DFT results

Compound, Space group, Case, Functional, Remark, Result, lab value
Li₂TcI₆, #162, -, DFT (r2SCAN), -, density 4.99 g/cc; energy of cohesion 2.55 eV atom⁻¹, -
V2O5, Cmm2, -, hybrid DFT (HSE06), -, calculated Eg^dir 3.54 eV, "V2O5 (Pmmn): smallest direct gap 2.3 eV (powder, diffuse reflectance)"
Y4Rh7Ge6, Cmmm, -, the RPA on formation and cohesion (on r²SCAN's orbitals), -, cohesive energy in the random-phase approximation 5.59 eV atom⁻¹; RPA energy of formation ΔEf -0.90 eV atom⁻¹, -
Ca₂MnAl₃, #166, (101̄1) facet, DFT (r2SCAN), -, work function Φ 2.92 eV, -
MnAl₂Si, #194, -, DFT (r2SCAN), -, site magnetic moment (max.) 0.80 μB; magnetization 0.00 T; magnitude of the spin polarization at the Fermi level 0.00 %; ferromagnetic stabilization energy relative to the lowest competing magnetic order -12 meV per magnetic atom, -
Au₂RuMoO₆, #5, -, DFT (r2SCAN), -, total magnetic moment per atom 0.00 Bohr magnetons per atom, -
ScMo₂(BO₃)₃, #165, -, r²SCAN+U, -, G 83 GPa; modulus of elasticity 216 GPa, -
Mg₃Nb₆O₁₁, #164, -, DFT (r2SCAN), -, V/N 11.8 Å³ per atom, volume 11.80 Å³/atom (diffraction)
Cs₄Mn₃(AsF₆)F₉, #59, -, r²SCAN+U, -, total magnetic moment per atom 0.00 Bohr magnetons per atom, -
VMnCoGa, #216, "double counting: fixed, bands: pbesol, kelvin: 600", PBEsol+DMFT at 600 K with a fixed double counting, -, "smaller of the magnetic-ion shares of the valence and conduction band edge states in DMFT, taken as 0 when no gap exists or a wide band sets it 0.00 %", -
Fe2TiAl, Fm-3m, "double counting: fixed, bands: r2scan, kelvin: 600", "r²SCAN+DMFT at 600 K with a fixed double counting, paramagnetic", -, "band gap of the paramagnetic state from DMFT 0.0 eV; DMFT mass enhancement 1.42; γ_DMFT per f.u. 15.8 mJ/(mol K²); max. long-lived local moment mz (DMFT, PM phase) 0.32 μB; largest instantaneous local magnetic moment along one axis from DMFT 1.66 μB", -
ε-ferric oxide, -, -, r²SCAN+U, -, bulk modulus B0 185 GPa, "Fe2O3 (epsilon, orthorhombic, Pna21): bulk modulus 173 GPa (nanostructure, synchrotron powder XRD in diamond anvil cell)"
Al₂MoSe₄, #2, -, r²SCAN+rVV10, -, density 4.73 g/cc; energy relative to competing phases 78 meV per atom; energy of cohesion 4.27 eV atom⁻¹, -
KBaLaTi₂ReO₉, #156, -, r²SCAN+U, -, formation energy per atom -3.01 eV atom⁻¹, -
Mn₅N, #187, -, DFT-PBEsol, -, calculated energy gap 0.00 eV, -
Mn2Co4GeSi, P4/mmm, -, DFT (r2SCAN), -, bulk modulus B0 225 GPa, -
FeSi₂O₆, #15, -, r²SCAN+U, -, G 27 GPa; modulus of elasticity 66 GPa, -
VSb2Se7, P-1, -, r²SCAN+rVV10, -, density 5.40 g/cc; energy relative to competing phases 15 meV per atom; energy of cohesion 3.33 eV atom⁻¹; DOS at the Fermi level 0.14 per eV per atom, -
La₃MoS₆, #58, -, HSE06+D3, -, total magnetic moment per atom 0.00 Bohr magnetons per atom, -
K₄AgCuSiF₁₂, #10, -, r²SCAN+U+rVV10, -, V/N 14.5 Å³ per atom, -
Sr6Ni3O10, Immm, -, DFT (r2SCAN), -, V/N 13.8 Å³ per atom, -
Ti₃Ru₂Os₂Sb₂, #166, -, DFT (r2SCAN), -, density 9.56 g/cc; energy relative to competing phases 110 meV per atom; energy of cohesion 5.88 eV atom⁻¹; DOS at the Fermi level 0.04 per eV per atom, -
aluminum thiophosphate, #23, -, r²SCAN+rVV10, -, V/N 24.4 Å³ per atom, AlPS4 (P222): volume 23.99 Å³/atom (diffraction)
chalcopyrite lithium gallium telluride, #122, -, r²SCAN+rVV10, -, total magnetic moment per atom 0.00 Bohr magnetons per atom, -
ScIrSbTe₅, #160, -, r²SCAN+rVV10, -, density 7.34 g/cc; energy relative to competing phases 77 meV per atom; energy of cohesion 3.95 eV atom⁻¹; DOS at the Fermi level 0.24 per eV per atom, -
La₄YTi₄N₁₀, #139, -, the RPA on formation and cohesion (on r²SCAN's orbitals), from hcp Ti, RPA energy of formation ΔEf -1.52 eV atom⁻¹, -
ThZr₅Ni₂, #38, -, DFT-PBEsol, -, total magnetic moment per atom 0.00 Bohr magnetons per atom, -
Cs₂Au₃SnBi, #160, -, hybrid DFT (HSE06), -, calculated energy gap 0.00 eV, -
Cs₈MoAs₁₄S₄, #5, (001) facet, r²SCAN+rVV10, -, surface energy per unit area 0.21 J m⁻², -
Cu₃CdSbS₅, #20, -, r²SCAN+rVV10, -, total magnetic moment per atom 0.00 Bohr magnetons per atom, -
PtHg, #194, -, DFT (r2SCAN), -, density 15.81 g/cc; energy of cohesion 3.00 eV atom⁻¹; DOS at the Fermi level 0.461 per eV per atom, -
BaAg₂MnO₆, #62, -, DFT (r2SCAN), -, site magnetic moment (max.) 1.32 μB; magnetization 0.00 T; ferromagnetic stabilization energy relative to the lowest competing magnetic order -34 meV per magnetic atom, -